Ba3MgTa2O9 (P-3m1) | r2SCAN | density ρ: 7.61 g/cc | energy above the convex hull of competing phases: -69 meV atom⁻¹ | E_coh: 6.60 eV/atom; vs expt.: density 7.637 g/cm³ (perovskite, theoretical density from lattice constants)
BaGa(BO3)F2 (P63/m) | an estimate of Ce³⁺'s light (r2SCAN+U ΔSCF and a learned potential's force constants) | Ce(III) luminescence Stokes shift (est.): 0.34 eV | estimated FWHM of each of the two Ce³⁺ emission bands at room temperature: 228 meV
(312) CdZn4S5 surface (I-4) | HSE06, as a correction to r2SCAN+rVV10 | HSE06 ionization potential: 6.75 eV | E_vac − E_CBM (HSE06, most stable face): 3.66 eV
MgZn2O3 (Cmc21) | r2SCAN+rVV10 | bulk modulus B0: 144 GPa
(01-18) Bi8Se3 surface (R-3m) | r2SCAN+rVV10 | γ_surf: 0.51 J m-2
Ge3SiO8 (P3221) | a search for hops corrected in HSE06 (with a learned potential, which alone relaxed some or all structures) | HSE06 migration barrier of interstitial Cu along the lowest-energy path: 0.15 eV
Cd2PbAs4 (Pnma) | r2SCAN | net magnetic moment μ: 0.00 μB per atom
La2Pd3Al2 (Cmcm), (061) surface | r2SCAN | workfunction: 3.38 eV
Ga3AlP4 (I-42m) | r2SCAN | V/N: 20.3 Å3/atom
InGaN2 (Pmc21), interstitial Al | r2SCAN (remark: may include the filling of a band) | insertion voltage for a single Al atom: -1.17 V
BaPtSi2 (Pmmn), hydrogen in an interstitial position | r2SCAN | interstitial hydrogen binding energy: 0.30 eV | lattice volume expansion due to a single hydrogen interstitial: 1.5 Å3 | change in total magnetic moment of the cell on adding one H atom: 0.00 μB
(110) Mn2FeSi surface (F-43m) | RPBE | ΔE_N (RPBE): -1.22 eV
Sr3P3N7 (P2/c) | r2SCAN | density ρ: 4.29 g/cc | energy above the convex hull of competing phases: -47 meV atom⁻¹ | E_coh: 4.95 eV/atom
Bi4Si3O12 (I-43d), interstitial Zn | the study of a defect (r2SCAN, against HSE06's band edges) | defect formation energy E_f (EF at midgap, most favorable chemical potentials): 2.11 eV | formation energy of the interstitial with the Fermi level at midgap, referenced to the pure element: 1.09 eV
(01-12) Ca8NiPt7F48 surface (R-3), without spin polarization | r2SCAN | γ_surf: 0.37 J m-2
Ti2CuSi4 (Cmcm) | r2SCAN | shear modulus: 109 GPa | Young's modulus: 260 GPa
monoclinic CoSb2 (P21/c) | r2SCAN | V/N: 20.1 Å3/atom
(001) ScVGe surface (I4/mmm) | r2SCAN | γ_surf: 0.96 J m-2
ThCu5Sn (Pnma) | r2SCAN | E_f: -0.23 eV/atom
Y7Cu2Te2 (Imm2), neutral copper monovacancy, Cu-rich limit | r2SCAN+rVV10 | E_form: 1.22 eV
Hg4Te3Se (P-4m2) | r2SCAN+rVV10 | proportion of the equilibrium crystal habit covered by {001} faces: 15.2 %
beta-SnSe | HSE06 | theoretical min. direct gap: 0.66 eV; vs expt.: SnSe (orthorhombic (GeS-type, Pnma)): smallest direct gap 1.07 eV (single crystal, 20 K, photoreflectance)
ilmenite CdTiO3 | r2SCAN | net magnetic moment μ: 0.00 μB per atom
full-Heusler Fe2NbGa (Fm-3m) | r2SCAN | V/N: 13.5 Å3/atom
LaMoGe3 (P63/mmc) | r2SCAN | bulk modulus B0: 117 GPa
(111) CrIr7 surface (Fm-3m), slab: large | RPBE | ΔE_H (RPBE): -0.489 eV
Mg4Al3Ru(HPO4)4(PO4)4·8H2O (P1) | r2SCAN | V/N: 9.8 Å3/atom
Sr2Cu2HfSe5 (C2/m) | r2SCAN+rVV10 | E_f: -1.46 eV/atom
(01-15) CaLu2Co9 surface (R-3m) | r2SCAN | γ_surf: 1.88 J m-2
(20-3) MnGa15Bi8P8 surface (C2) | r2SCAN+rVV10 | γ_surf: 0.71 J m-2
Y3Cu2Ga (P-3m1) | r2SCAN | net magnetic moment μ: 0.00 μB per atom
Nb3Pd (Pm-3n) | r2SCAN | bulk modulus B0: 195 GPa